{"formula": "cubic LuH₂", "xc": "DFT (PBEsol)", "average volume per atom [A^3/atom]": 10, "observed": "volume 10.62 Å³/atom (diffraction)"}
{"formula": "LiAg₂", "sg": "P6̄2m", "case": "-3.6% uniaxial strain along [1-100]", "xc": "RPBE", "average volume per atom [A^3/atom]": 17}
{"formula": "NiCuAl₃", "sg": "P3m1", "xc": "DFT (PBEsol)", "average volume per atom [A^3/atom]": 14}
{"formula": "FeNi₂Ge", "sg": "P4/mmm", "case": "+1% biaxial strain in the (001) plane", "xc": "SevenNet-0 (machine-learned potential)", "remark": "not the ground state", "average volume per atom [A^3/atom]": 12}
{"formula": "PtNiAl3", "sg": "P3m1", "xc": "r2SCAN meta-GGA", "average volume per atom [A^3/atom]": 15}
{"formula": "Pb₄C₃Ge", "sg": "P4̄m2", "xc": "r2SCAN meta-GGA", "average volume per atom [A^3/atom]": 22}
{"formula": "AgCrS₂", "sg": "R3m", "xc": "DFT (PBE)", "average volume per atom [A^3/atom]": 18, "observed": "volume 17.93 Å³/atom (4 K, diffraction)"}
{"formula": "cubic GeTe", "sg": "Fm-3m", "xc": "PW91", "average volume per atom [A^3/atom]": 27, "observed": "volume 26.81 Å³/atom (diffraction)"}
{"formula": "MnCoF4", "sg": "Cmmm", "case": "+1.6% uniaxial strain along [100]", "xc": "MACE-MPA-0 (machine-learned potential)", "average volume per atom [A^3/atom]": 13}
{"formula": "kesterite Cu₂ZnSnS₄", "case": "-0.8% biaxial strain in the (001) plane", "xc": "PET-OMat-S (machine-learned potential)", "average volume per atom [A^3/atom]": 20, "observed": "unstrained Cu2ZnSnS4 (I-4): volume 20.02 Å³/atom (293 K, diffraction)"}
{"formula": "GeTiN₂", "sg": "R3̄m", "case": "at 15 GPa", "xc": "DFT (PBEsol)", "average volume per atom [A^3/atom]": 9}
{"formula": "YScInN₃", "sg": "Cmcm", "xc": "PET-OMAD-S (machine-learned potential)", "average volume per atom [A^3/atom]": 13}
{"formula": "CuSe", "sg": "Fm3̄m", "xc": "PET-MAD-S 1.6 (machine-learned potential)", "average volume per atom [A^3/atom]": 17, "observed": "CuSe (P63/mmc): volume 19.31 Å³/atom (diffraction)"}
{"formula": "AuGaBr₄", "sg": "C2/m", "case": "at 3 GPa", "xc": "PBE+D3(BJ)", "average volume per atom [A^3/atom]": 25}
{"formula": "ReMoO₆", "sg": "P4/nmm", "case": "-4.5% biaxial strain in the (001) plane", "xc": "r2SCAN meta-GGA", "average volume per atom [A^3/atom]": 14}
{"formula": "lithium niobate-type TiFeO₃", "case": "+2.4% uniaxial strain along [0001]", "xc": "DFT (PBE)", "average volume per atom [A^3/atom]": 11, "observed": "unstrained TiFeO3 (R-3): volume 10.53 Å³/atom (diffraction)"}